orthorhombic MoCrO₆ (Pmm2) was studied in PET-OMat-S (machine-learned potential), where its volume per atom equals 15.2 Å³ per atom.

orthorhombic Bi₂La (Cmce) (under biaxial strain of +1% in the (010) plane) was studied in PBEsol, where its volume per atom equals 32.3 Å³ per atom.

Within PBE+D3(BJ), monoclinic indium monoselenide is found to have a volume per atom of 25.9 Å³ per atom.

When unstrained InSb (F-43m) is measured, the volume is 34.12 Å³/atom (diffraction). Within PBE+D3, wurtzite InSb (P63mc) (+2.4% uniaxial strain along [1-100]) is found to have a volume per atom of 36.3 Å³ per atom.

B2NSb (P3m1) was studied in SevenNet-l3i5 (machine-learned potential) (remark: doubtful: it relaxed to a cell whose proportions differ from the given one's by over 8%), where its volume per atom equals 11.9 Å³ per atom.

Within rev-vdW-DF2, trigonal ScGe₂SbTe₅ (P3m1) (under biaxial strain of +1% in the (0001) plane) is found to have a volume per atom of 29.5 Å³ per atom.

Within PET-OMAD-S (machine-learned potential), tetragonal Cu₃Ru (P4/mmm) is found to have a volume per atom of 12.0 Å³ per atom.

Within SevenNet-l3i5 (machine-learned potential), Ta3NbO10 (Pm) (-2.4% biaxial strain in the (010) plane) is found to have a volume per atom of 13.6 Å³ per atom.

Within MACE-MPA-0 (machine-learned potential), Mo3Ni (Pm-3m) is found to have a volume per atom of 14.4 Å³ per atom.

Within rev-vdW-DF2, monoclinic Mo₄S₃Te₅ (Cm) is found to have a volume per atom of 22.6 Å³ per atom.

rhombohedral BiPtSb (R3) (under biaxial strain of -0.5% in the (0001) plane) was studied in PET-MAD-S 1.6 (machine-learned potential), where its volume per atom equals 24.3 Å³ per atom.

Within rev-vdW-DF2, trigonal Pt₃SSe₅ (P3m1) (under biaxial strain of +1% in the (0001) plane) is found to have a volume per atom of 20.2 Å³ per atom.

Within revTPSS, monoclinic Al₆Cu₂Mo₂Ta (Cm) (under biaxial strain of +1.6% in the (001) plane) is found to have a volume per atom of 14.9 Å³ per atom.

ZrSSe (Cm) was studied in rVV10, where its volume per atom equals 24.6 Å³ per atom.

Within r2SCAN, tetragonal WVO₅ (I4mm) is found to have a volume per atom of 16.6 Å³ per atom.

trigonal Hg₄SSe₃ (P3m1) (under biaxial strain of -2.4% in the (0001) plane) was studied in r2SCAN, where its volume per atom equals 28.1 Å³ per atom.

trigonal TaSiC₂ (P3m1) (P = 6 GPa) was studied in PET-MAD-S 1.6 (machine-learned potential), where its volume per atom equals 11.9 Å³ per atom.

In experiments on NiAs (P63/mmc), the volume is 14.07 Å³/atom (diffraction). nickeline (nickel arsenide) (P6₃/mmc) (P63/mmc before relaxation) was studied in SevenNet-l3i5 (machine-learned potential), where its volume per atom equals 14.5 Å³ per atom.

Ni3Al4 (C2/m) (+0.5% uniaxial strain along [001]) was studied in LDA, where its volume per atom equals 13.5 Å³ per atom.

Within PBE, In3PSb2 (I-4m2) (+1% biaxial strain in the (001) plane) is found to have a volume per atom of 33.2 Å³ per atom.

Within EAM (force field), Fe2CoPd (P2/m) is found to have a volume per atom of 12.4 Å³ per atom.

Within PET-OMAD-S (machine-learned potential), monoclinic SnSi₅Ge₆ (Cm) (+1.2% uniaxial deformation along [100]) is found to have a volume per atom of 22.4 Å³ per atom.

monoclinic zirconium titanate (P2₁/m) was studied in SevenNet-l3i5 (machine-learned potential), where its volume per atom equals 11.4 Å³ per atom.

B20 ruthenium monosilicide (under biaxial strain of +0.75% in the (001) plane) was studied in LDA, where its volume per atom equals 12.9 Å³ per atom.

rhombohedral AlGaInScO₆ (R3) was studied in PBEsol, where its volume per atom equals 10.6 Å³ per atom.

ScCdInO4 (Imma) (+3% uniaxial strain along [100]) was studied in MACE-MPA-0 (machine-learned potential), where its volume per atom equals 14.1 Å³ per atom.

Within PET-MAD-S 1.6 (machine-learned potential), cubic NbRbF₃ (Pm3̄m) (P = 8 GPa) is found to have a volume per atom of 14.6 Å³ per atom.

monoclinic Ni₂Fe₃ (C2/m) (-1.5% uniaxial deformation along [001]) was studied in PBEsol, where its volume per atom equals 10.8 Å³ per atom.

Within PBEsol, As4Ga3AlN8 (P3m1) is found to have a volume per atom of 13.8 Å³ per atom.

tetragonal HZO (P4̄m2) was studied in revPBE, where its volume per atom equals 11.7 Å³ per atom.

trigonal SnSi₂Ge₃ (P3m1) (P = 3 GPa) was studied in PBEsol, where its volume per atom equals 22.6 Å³ per atom.

monoclinic NiPt₃Ge₂Si₂ (Pm) was studied in revPBE, where its volume per atom equals 15.7 Å³ per atom.